Calculated properties

compound  space group  system  method  remark  result  lab value
trigonal Cu₂AlGaO₄  P-3m1  -  DFT-r2SCAN  doubtful  directionally averaged hole effective mass (harmonic mean) 4.037 m0  -
orthorhombic Rb₂Pd₃Se₄  Fddd  -  DFT-PBE  -  average electron effective mass 0.82 m0  -
LuSi2NbO8  I-4m2  +2.4% biaxial strain in the (100) plane  DFT-r2SCAN  -  calculated direct band gap 3.227 eV  -
ordered W₀.₅Mo₀.₅S₂  -  ultrathin sheet, +2% biaxial strain in its plane  DFT-PBEsol  -  strain energy per atom 11.69 meV per atom; mean in-plane stress (σxx + σyy)/2 (negative in compression) 3.317 N/m  -
trigonal ordered GaTe₀.₂₅Se₀.₇₅  P3m1  +1% uniaxial strain along [0001]  SevenNet-0+D3(BJ) (machine-learned potential)  -  frequency of the lowest Γ-point optical mode (negative values denote imaginary frequencies) 17.29 cm^-1  -
alpha-AuSe  C2/m  started as C2/m (form 2)  PBE+D3(BJ)  -  D(E) averaged from about 0.2 eV below to about 0.2 eV above EF 0.172 states/eV per atom; total energy with respect to the C2/m structure (form 1) 11.49 meV per atom  -
γ-Li₂BeSiO₄  -  -1% biaxial strain in the (001) plane  PBE0@PBE  -  calculated direct band gap 8.441 eV  -
cubic Ti₄Co₇Si₆  Im-3m  -  DFT-PBEsol  -  mass density 6.279 g cm⁻³; average nearest-neighbor distance 2.380 angstrom; a 7.420 angstrom; average nearest-neighbor distance at the 5-coordinate Si site 2.311 angstrom  -
GeO  -  sheet  WC  -  valence band maximum below the vacuum level 5.55 eV  -
trigonal ordered Ga₀.₇₅Al₀.₂₅N  P3m1  -  PET-OMat-S (machine-learned potential)  -  volume per atom 11.5 A^3/atom  -
hexagonal Cr₃Mn₃Pt₂  P-6m2  -  MACE-MPA-0 (machine-learned potential)  -  frequency of the lowest Γ-point optical mode (negative values denote imaginary frequencies) 82.04 cm^-1  -
orthorhombic InGaPAs  I2₁2₁2₁  -  DFT-r2SCAN  -  Voigt–Reuss–Hill shear modulus 40.45 GPa; Hill-averaged Young's modulus 101.9 GPa; Poisson's ratio (Voigt–Reuss–Hill average) 0.259; HV (empirical estimate) 6.109 GPa; isotropic aggregate VP 4.989 km/s  -
orthorhombic CoPtGeSi  Pmn2₁  -  TPSS  doubtful: it includes the strain energy of another functional's geometry  ΔEf -0.47 eV atom⁻¹  -
rhombohedral PbFe₂SnO₆  R3  -  TPSS  -  total magnetic moment per atom 0.00 μB/atom  -
rhombohedral ZrTaV₂N₄  R-3m  -  DFT-PBE  -  D(E) averaged from about 0.2 eV below to about 0.2 eV above EF 0.574 states/eV per atom  -
tetragonal HfMoS₅  I4mm  -  PET-MAD-S 1.6 (machine-learned potential)  -  volume per atom 34.6 A^3/atom  -
monoclinic YIn₅N₆  C2/m  -  rev-vdW-DF2  -  calculated bandgap energy 0.00 eV  -
orthorhombic Sn₂GeSiO₈  Cmm2  -1% biaxial strain in the (001) plane  AM05  -  average electron effective mass 0.21 m0  -
NaGdGa6  P4/mmm  -  MACE-MPA-0 (machine-learned potential)  -  K0 46 GPa  -
tetragonal BaPbSn₂O₆  P4/mmm  -  MACE-MPA-0 (machine-learned potential)  -  C44 77.47 GPa; Poisson's ratio (Voigt–Reuss–Hill average) 0.258; isotropic aggregate VP 5.554 km/s; polycrystalline shear wave velocity 3.171 km/s; Debye temperature from elastic wave velocities 431.9 K  -
monoclinic ordered Ge₀.₁₂₅Si₀.₈₇₅  Cm  -  DFT-r2SCAN  without LO-TO splitting  highest Γ-point phonon frequency 510 cm^-1  -
hcp Fe  P63/mmc  -  RPBE  -  D(E) averaged from about 0.2 eV below to about 0.2 eV above EF 1.325 states/eV per atom; average band velocity magnitude at EF 3.446 10⁵ m/s  -
ZrSiO4  Cmmm  on the lattice of ZrGeO4  DFT-PBEsol  -  frequency of the lowest Γ-point optical mode (negative values denote imaginary frequencies) 71.80 cm^-1  -
tetragonal Bi₂Pd  -  -2.4% uniaxial strain along [110]  DFT (LDA)  -  calculated bandgap energy 0.00 eV  unstrained Bi2Pd (I4/mmm): band gap = 0 eV (a metal, no gap)
monoclinic ordered In₀.₈Al₀.₂P  Cm  -2.25% uniaxial strain along [010]  DFT-PBE  -  calculated direct band gap 0.986 eV  In0.8Al0.2P (P63mc): band gap = 1.8 eV (nanostructure, 300 K, broad cathodoluminescence peak assigned to the shell)
cubic Na₂MoO₄  -  -  DFT-PBEsol  -  a 9.090 angstrom; mass density 3.643 g cm⁻³; average nearest-neighbor distance 1.951 angstrom  a = 9.109 Å (298 K, diffraction), density = 3.6 g/cm³ (cubic, H1_1 type)
cubic Sr₂FeCuO₆  Fm-3m  +2.4% uniaxial strain along [111]  DFT-PBEsol  -  volume per atom 11.1 A^3/atom  -
LiOH  P4/nmm  -  rev-vdW-DF2  -  calculated direct band gap 4.139 eV  -
orthorhombic Al₄P₂AsSb  Pmm2  -  DFT-PBEsol  -  frequency of the lowest Γ-point optical mode (negative values denote imaginary frequencies) 68.09 cm^-1  -
cubic InP  F-43m  +1.2% biaxial strain in the (001) plane  RPBE  -  average electron effective mass 0.06 m0  unstrained InP (F-43m): electron mass = 0.079 m_e (interband magnetooptic transitions)
monoclinic Fe₃Pt₆Ni₂Ag  C2/m  -2.4% biaxial strain in the (010) plane  DFT-PBE  -  volume per atom 14.0 A^3/atom  -
HfSiC2  R3m  -  DFT-PBEsol  -  ΔEf -0.02 eV atom⁻¹  -